Simulation summary

Crystal  Space group  Case  Method  Volume per atom [Å³ per atom]  lab value
GaAl₃SbAs₃  R3m  -  GFN1-xTB (tight binding)  23.3  -
TaNbW₃  I4mm  -  LDA  16.1  -
Pb₂AlTaO₆  Fm3̄m  P = 3 GPa  PBEsol  11.8  -
NiAuIn  F-43m  -  TM  17.8  -
ScS₂  C2/m  -  optB88-vdW  19.8  -
beta-ZnMoO₄  -  +1.5% axial strain in the [001] direction  HSE06  11.0  unstrained ZnMoO4 (P-1): volume = 14.27 Å³/atom (diffraction)
BaPdSbO6  P312  -  LDA  14.9  -
Zn₄SnGe₃N₈  P1  -  PET-MAD-S 1.6 (machine-learned potential)  11.9  -
NiAuSn  I4/mmm  +1.5% uniaxial strain along [100]  SevenNet-0 (machine-learned potential)  17.9  -
α-CF₄  C2/c  -  r2SCAN+D4  12.6  volume = 13.32 Å³/atom (diffraction)
BaBi2Al2O7  R32  -0.75% biaxial strain in the (0001) plane  MACE-MPA-0 (machine-learned potential)  18.5  -
Cd₃HgZn₂Te₆  Cm  +2% equibiaxial strain in (100)  Stillinger-Weber (force field)  32.5  -